With MVS, we obtain for CsTiS2 [R3m] (remark: doubtful) a DOS near E_F (about ±0.2 eV) of 0.396 states/eV per atom and a mean Fermi velocity ⟨v_F⟩ of 1.640 10⁵ m/s.

With M06-SX, we obtain for CsCl-type SrTe [Pm-3m] (at 2 GPa) an electron effective mass m* of 0.34 m0.

With EAM (force field), we obtain for AuCu2Ag [P4/mmm] (remark: without LO-TO splitting) a highest Γ-point phonon frequency of 209 1/cm.

Calculations on wurtzite InP [P63mc] (-0.8% biaxial strain in the (10-10) plane) with HSE06 yield a calculated minimum direct energy gap of 1.519 eV, a strain-induced change in total energy of 1.407 meV atom⁻¹ and an average in-plane stress (σ_xx + σ_yy)/2 (tensile > 0) of -1.075 GPa. When InP (P63mc) is measured, the band gap is 1.42 eV (nanostructure, 300 K, photoluminescence).

With r2SCAN+rVV10, we obtain for Hf3Ni [Cmcm] a DOS near E_F (about ±0.2 eV) of 1.072 states/eV per atom.

With PBEsol, we obtain for potassium acid fluoride [R-3m] an atomic volume of 17 Å³ per atom. Measurements on KHF2 (I4/mcm) find a volume of 13.68 Å³/atom (diffraction).

With r2SCAN, we obtain for LaY3Ag4O4 [I4mm] (under biaxial strain of -2% in the (100) plane) a DOS near E_F (about ±0.4 eV) of 0.190 states/eV per atom, a strain-induced change in total energy of 8.324 meV atom⁻¹ and an average in-plane stress (σ_xx + σ_yy)/2 (tensile > 0) of -3.467 GPa.

With r2SCAN+rVV10, we obtain for InSnCrH6 [P-6m2] a DOS near E_F (about ±0.2 eV) of 0.057 states/eV per atom, a spin polarization near the Fermi level of -59.78 % and a largest single-site spin moment (m_max) of 0.805 Bohr magnetons.